First-principles data

Ir2AlSi2 in P-3m1 by PET-OMat-S (machine-learned potential) => enthalpy of formation -0.60 eV per atom
Mn5O8 in C2/m by PBE (remark: doubtful: this method may have relaxed the cell to another structure than the given one) => cell parameter a 9.832 Å, b lattice parameter 5.732 Å, unit cell dimension c 4.920 Å; vs observed: a = 10.325 Å (9 K, neutron powder diffraction, on the paper's own axes)
MgInAlO<sub>4</sub> in R3m, lead incorporated on the aluminum sublattice, 1/4 substitution by PET-OMat-S+D3(BJ) (machine-learned potential) => ΔE<sub>sub</sub> 6.80 eV
B1 lutetium monosulfide (001), 21.2 Å slab by PBE => workfunction 2.37 eV
WSiGe (010) in Pmmn, 16.1 Å slab by PBE => mean nearest-neighbour (NN) spacing 2.624 Å, film thickness measured between the outermost atomic centers 15.16 Å, shortest interatomic distance 2.510 Å
WSeTe, 2D slab by HSE06@PBE (remark: doubtful) => conduction band minimum below the vacuum level 3.60 eV
2H-stannic sulfide by PBE+D3(BJ) => average volume per atom 22.5 A^3/atom
Si<sub>3</sub>H, 2D slab by r2SCAN => calculated lowest direct band-gap energy E<sub>dir</sub> 2.159 eV
ThCoGa<sub>4</sub> (110) in Cmcm, 11.9 Å slab by r2SCAN => DOS within ~0.2 eV of E<sub>F</sub> 0.453 states/eV per atom
chalcopyrite-type zinc germanium diphosphide (110), 3.9 Å slab by LDA (remark: doubtful: it includes the strain energy of another functional's geometry) => surface formation energy 0.80 J m-2
Li6SbAs in R-3m, neutral As vacancy, 32-atom cell by PBEsol => average displacement of first-nearest-neighbor atoms away from the defect site -0.002 Å, greatest distance moved by any host atom 0.137 Å
Li<sub>8</sub>SeS<sub>3</sub>O<sub>16</sub> in P1 by r2SCAN (remark: doubtful) => m<sub>h</sub>* (harmonic average over directions) 8.470 mₑ